DFT results

Within DFT (PBEsol), Bi3AsS3 (P2_1/m, No. 11) is found to have a cell volume per atom of 26 A^3/atom. Sn7Ga2O6 (C2/m, No. 12) was studied in DFT (PBEsol), where its cell volume per atom equals 18 A^3/atom. Within DFT (PBEsol), Zr2Ti2CrN5 (Cm) (spins parallel) is found to have a cell volume per atom of 10 A^3/atom. Within MACE-MPA-0 (machine-learned potential), Pb4Sn2Se5Te (P3m1) (at 8 GPa) is found to have a cell volume per atom of 26 A^3/atom. Within MACE-MPA-0 (machine-learned potential), Ba2ScAuO6 (Fm-3m) is found to have a cell volume per atom of 14 A^3/atom. anatase (titanium dioxide) (under uniaxial strain of -1.5% in the [100] direction) was studied in GFN1-xTB (tight binding), where its cell volume per atom equals 10 A^3/atom. Experimentally, unstrained TiO2 (I41/amd) has a volume of 11.35 Å³/atom (298 K, diffraction). Within DFT (PBEsol), MgZn5O6 (C222, No. 21) (+1.6% equibiaxial strain in (010)) is found to have a cell volume per atom of 12 A^3/atom. Within r2SCAN meta-GGA, BaRh3Ni2 (P6/mmm) is found to have a cell volume per atom of 17 A^3/atom.